Relaxed structures from a DFT study of interstitial P in Dy2O3 (Ia-3)

They can include metastable forms and reference structures, such as a clean host or a free molecule. Learned potentials proposed many of the starting structures, and made any amorphous part.

A periodic cell (Dy32O48P, charge -1), relaxed in r2SCAN with forces of up to 0.20 eV/Å left:
81
Lattice="0 0 -10.5989 0 10.5989 0 10.5989 0 0" pbc="T T T"
Dy 2.776 2.999 -10.553
Dy 5.36 5.305 -10.564
Dy 8.035 7.635 -10.589
Dy 0.005 0.137 -10.539
O 3.998 1.389 -9.589
O 9.21 9.252 -9.573
O 6.86 3.944 -9.542
O 1.55 6.745 -9.525
O 6.787 0.949 -9.308
O 9.43 1.756 -9.299
O 1.145 3.891 -9.27
O 4.38 9.049 -9.279
O 6.433 6.807 -9.238
O 3.997 4.298 -9.093
O 9.312 6.369 -9.084
O 1.568 9.614 -9.011
Dy 5.566 2.546 -8.181
Dy 10.591 7.98 -8.198
Dy 3.405 10.572 -7.983
Dy 2.393 5.323 -7.95
Dy 7.638 5.35 -7.944
P 0.847 0.144 -7.821
Dy 8.297 0.14 -7.832
Dy 10.552 2.834 -7.753
Dy 5.392 7.914 -7.592
O 9.246 4.319 -6.808
O 3.967 6.364 -6.763
O 6.761 9.401 -6.822
O 6.88 1.459 -6.733
O 4.113 1.57 -6.673
O 6.336 4.012 -6.699
O 1.115 6.803 -6.645
O 9.461 8.945 -6.523
O 1.524 3.866 -6.394
O 9.565 1.433 -6.29
O 6.83 6.661 -6.307
O 3.985 9.241 -6.323
Dy 5.59 0.181 -5.427
Dy 7.922 2.901 -5.429
Dy 0.052 5.287 -5.275
Dy 5.349 5.327 -5.284
Dy 2.738 7.658 -5.299
Dy 2.735 2.39 -5.21
Dy 7.934 8.214 -5.225
Dy 10.594 10.441 -5.175
O 3.832 3.957 -4.228
O 9.192 6.645 -4.213
O 1.582 9.207 -4.178
O 6.954 1.421 -4.072
O 1.127 1.456 -3.973
O 9.647 3.799 -3.935
O 4.301 6.829 -3.908
O 6.396 9.186 -3.914
O 4.026 1.108 -3.809
O 6.732 4.255 -3.84
O 1.448 6.34 -3.793
O 9.296 9.488 -3.709
Dy 5.385 2.663 -2.974
Dy 0.091 7.92 -2.922
Dy 8.347 5.272 -2.676
Dy 2.405 0.025 -2.637
Dy 3.06 5.328 -2.622
Dy 7.69 10.592 -2.611
Dy 0.077 2.677 -2.331
Dy 5.376 7.968 -2.33
O 9.318 1.077 -1.499
O 1.458 4.273 -1.496
O 6.734 6.341 -1.511
O 3.981 9.527 -1.53
O 6.363 1.48 -1.41
O 4.336 3.83 -1.359
O 9.613 6.801 -1.359
O 1.098 9.151 -1.3
O 9.201 3.963 -1.077
O 6.872 9.197 -1.064
O 1.585 1.401 -1.037
O 3.859 6.692 -1.026
Dy 7.937 2.379 -0.086
Dy 5.405 10.594 -0.071
Dy 0.084 5.346 -0.016
Dy 2.734 8.287 -0.02
